Compound & Space group & experimental value & Method & Remark & Result \\
\hline
RbAuO & I4/mmm, #139 & - & HSE06 & - & calculated band-gap energy 2.73 eV \\
K5BiMoO4 & P21 & - & r²SCAN & - & enthalpy of formation -1.63 eV/atom \\
Y$_2$AgI$_2$ & P-3m1, #164 & - & PBE & - & net spin moment 0.00 μ_B/atom \\
CaAg & Cmcm, #63 & volume = 27.05 Å³/atom (diffraction) & r²SCAN & - & cell volume per atom 26.8 Å^3/atom \\
SbF3 & C2 & SbF3 (orthorhombic, Ama2): density = 4.379 g/cm³ (294 K) & HSE06+D3 & - & calculated smallest valence-to-conduction band separation at the same k-point 5.87 eV; ρ 4.13 g/cm³; energy relative to the most stable decomposition products 36 meV/atom \\
PtGeTe & Pca2$_1$, #29 & - & r²SCAN & - & enthalpy of formation -0.49 eV/atom \\
YSb2Te & P4/nmm & - & r2SCAN+rVV10, for the best-conducting or the mean polarisation & - & lowest plasmon resonance energy (max-conductivity or avg. polarization) 16.25 eV \\
YNi$_2$Si$_2$ & I4/mmm, #139 & - & r²SCAN & - & integrated solar absorptance A$_{sol}$ of an optically flat surface 42 %; plasmonic quality factor −ε$_1$/ε$_2$ at 633 nm 0.13; reflectance at 633 nm 48 %; daylight transmittance at a film thickness of 10 nm 43 %; polarization-dependent reflectance difference (633 nm) 10 points; intermediate principal plasma energy normalized to the largest 0.78 \\
Lu2OSI2 & P21/m & - & r2SCAN+D4 & without LO-TO splitting & highest optical phonon frequency at Γ 530 1/cm \\
lead metagermanate & R-3, #148 & - & r2SCAN+rVV10 & - & electron effective mass for density of states calculations 3.14 m_e; lightest principal electron mass 0.73 m_e; m*$_e$ along the heaviest axis 1.85 m_e; CB to CB+1 separation ΔE at the CBM k-point 1.26 eV; density of states effective mass of holes m$_{dh}$ 0.95 m_e; m$_h$* along the lightest direction 0.74 m_e \\
Sr$_3$Al$_2$Ge$_2$ & Immm, #71 & - & r²SCAN & - & bulk resistivity at room temperature 64.4 μΩ-cm \\
ScRu$_3$C & Pm-3m, #221 & - & PBEsol & - & net spin moment 0.00 μ_B/atom \\